{"formula": "InLiCs2Cl6", "sg": "P4/mmm", "expt.": "InLiCs2Cl6 (R-3m): volume = 28.02 Å³/atom (diffraction)", "xc": "DFT (PBEsol)", "cell volume per atom [A^3/atom]": 28}
{"formula": "Ba3SnTi2O9", "sg": "P4/mmm", "xc": "PBE+U", "cell volume per atom [A^3/atom]": 14}
{"formula": "rutile-type ZrO2", "case": "biaxial ε∥ = -2.4%, (100) plane", "expt.": "unstrained ZrO2 (P21/c): volume = 11.88 Å³/atom (diffraction)", "xc": "PET-OMat-S+D3(BJ) (machine-learned potential)", "cell volume per atom [A^3/atom]": 13}
{"formula": "Si3Ge2Sn", "sg": "P3m1", "case": "+0.75% [1-100] uniaxial strain", "xc": "PET-MAD-S 1.6 (machine-learned potential)", "cell volume per atom [A^3/atom]": 23}
{"formula": "LaCuSbO", "sg": "P4/nmm", "xc": "MACE-MPA-0 (machine-learned potential)", "cell volume per atom [A^3/atom]": 20}
{"formula": "ordered Cd0.5Hg0.5Se", "sg": "P-4m2", "xc": "MS2", "cell volume per atom [A^3/atom]": 29}
{"formula": "alpha-GeTe", "expt.": "GeTe (Fm-3m): volume = 27.27 Å³/atom (diffraction)", "xc": "DFT-LDA", "cell volume per atom [A^3/atom]": 26}
{"formula": "rock-salt AgI", "expt.": "AgI (P6mm): volume = 34.45 Å³/atom (diffraction)", "xc": "PBE+D4", "cell volume per atom [A^3/atom]": 28}